hexagonal Sc$_{5}$Sn$_{3}$ (P6$_{3}$/mcm, #193) / DFT (r2SCAN) / volume per atom 23 Å³/atom; vs experiment: volume = 22.85 Å³/atom (diffraction)